With rVV10, we obtain for monoclinic ZnCu2Mg3O6 in Pm, no. 6 a lowest Γ-point phonon frequency excluding acoustic modes (imaginary reported as negative) of 31.87 cm^-1.
With PBEsol, we obtain for monoclinic CdBaH2O2F2 in Pm, no. 6 (remark: doubtful) a hole effective mass m_h* harmonically averaged over directions of 2.548 m0.
Calculations on Pd3In in Pm-3m (-0.8% uniaxial strain along [110]) with r2SCAN yield a crystallographic density D_x of 11.29 g/cm³, an average nearest-neighbor distance of 2.805 Å, a shortest bond length from Pd to its first coordination sphere of 2.805 Å, a distance from Pd to its farthest first-shell neighbor of 2.832 Å and an avg. transverse strain ε_T of 0.313 %.
Calculations on trigonal Sn3S2Se4 in P-3m1, no. 164 (biaxially strained by +4.5% in the (0001) plane, cell otherwise fixed) with rVV10 yield a lowest Γ-point phonon frequency excluding acoustic modes (imaginary reported as negative) of 16.37 cm^-1.
Calculations on rhombohedral IrAgS2 in R3m, no. 160 with PBEsol (remark: doubtful: the gap is so narrow that the bands may be inverted) yield a conduction-band effective mass of 0.24 m0.
Calculations on tetragonal BiMgCaH in P4/nmm, no. 129 with SevenNet-l3i5 (machine-learned potential) yield a mean atomic volume of 22.8 A^3/atom.
With PBEsol, we obtain for rhombohedral AlGa4As5 in R3m, no. 160 a longitudinal acoustic velocity (polycrystalline average) of 5.039 km s⁻¹, a polycrystalline shear wave velocity of 2.920 km s⁻¹ and a Debye temperature from elastic constants of 340.7 K.
As measured, unstrained NbKO3 (P4mm) has a volume of 12.98 Å³/atom (diffraction). With r2SCAN, we obtain for rhombohedral NbKO3 in R3m, no. 160 ((11-20) plane strained biaxially by +1.6%) a mean atomic volume of 13.3 A^3/atom.
Calculations on Ag2LiRhH6 in Fm-3m with PBEsol+DMFT yield a max. long-lived d moment (PM state) of 0.026 Bohr magnetons and a maximum equal-time d-shell moment of 1.073 Bohr magnetons.
Calculations on rhombohedral InRb2CsI6 in R3, no. 146 with r2SCAN yield a mean atomic volume of 52.5 A^3/atom.
Calculations on rhombohedral Ga3InCd2O8 in R-3m, no. 166 with PBEsol yield a lowest Γ-point phonon frequency excluding acoustic modes (imaginary reported as negative) of 107.9 cm^-1, a one-third of the trace of the high-frequency dielectric tensor of 4.794, a lattice thermal conductivity (κ_xx + κ_yy + κ_zz)/3 at 300 K of 11.28 W/m·K, a κ_L perpendicular to c at 300 K of 10.03 W/m·K, a lattice thermal conductivity κ_L along c at 300 K of 13.79 W/m·K and an isotopically pure lattice thermal conductivity κ_pure at 300 K, averaged over x, y and z of 11.41 W/m·K.
Calculations on Co2NiZnN in P4/mmm with r2SCAN+SOC yield a theoretical band gap of 0.00 eV.